DFT results

When Cd6S3Se2Te (P31m) (-3% uniaxial strain along [1-100]) is calculated with DFT (LDA), the volume is 26.6 Å³ per atom. When MgAg (Pm-3m) is measured, the volume is 16.85 Å³/atom (diffraction). When beta′-MgAg is calculated with optB88-vdW, the volume is 18.3 Å³ per atom. We ran PBEsol+U on Ba2TiPbO6 (Fm-3m) and found that its volume is 14.3 Å³ per atom. We ran RPBE on B$_{13}$Si$_2$ (R$\bar{3}$m) and found that its volume is 9.2 Å³ per atom. When Pb$_2$TiSnO$_6$ (Fm$\bar{3}$m) is calculated with CHGNet 0.3.0 (machine-learned potential), the volume is 13.3 Å³ per atom. When SnGe$_5$N$_8$ (R$\bar{3}$m) ([1$\bar{1}$00] axis strained uniaxially by +2%) is calculated with PET-OMat-S (machine-learned potential), the volume is 11.0 Å³ per atom. When HfZr2SiO8 (C2/m) is calculated with MS2, the volume is 11.3 Å³ per atom. We ran DFT-PBEsol on La2ScIn9 (P-3m1) (+3% biaxial strain in the (0001) plane) and found that its volume is 25.7 Å³ per atom. When InAlSb$_2$ (R3m) (at 1 GPa) is calculated with DFT-PBE, the volume is 32.5 Å³ per atom. When In$_4$GaP$_2$As$_3$ (Imm2) ((100)-plane biaxial strain: +1%) is calculated with DFT-PBE, the volume is 27.5 Å³ per atom. When PbSi$_5$C$_6$ (P3m1) is calculated with GFN1-xTB (tight binding), the volume is 12.2 Å³ per atom. When InBr (Cmcm) is measured, the volume is 32.67 Å³/atom (diffraction). When indium monobromide (Pm$\bar{3}$m) is calculated with PET-MAD-S 1.6 (machine-learned potential), the volume is 31.5 Å³ per atom. We ran SevenNet-l3i5 (machine-learned potential) on InAuO (Cmme) (remark: doubtful: it relaxed to a cell whose proportions differ from the given one's by over 8%) and found that its volume is 19.2 Å³ per atom. When Y$_2$AlBN$_4$ (Pm) is calculated with PET-OMat-S (machine-learned potential), the volume is 11.6 Å³ per atom. When Ca$_2$TiSnO$_6$ (Pmm2) is calculated with MACE-MPA-0 (machine-learned potential), the volume is 13.1 Å³ per atom. Experimentally, unstrained ZrO2 (P21/c) has a volume of 11.72 Å³/atom (diffraction). We ran rigid-ion Morse (force field) on monoclinic zirconium oxide (P2$_1$/c) ((001)-plane biaxial strain: -3%) and found that its volume is 11.5 Å³ per atom.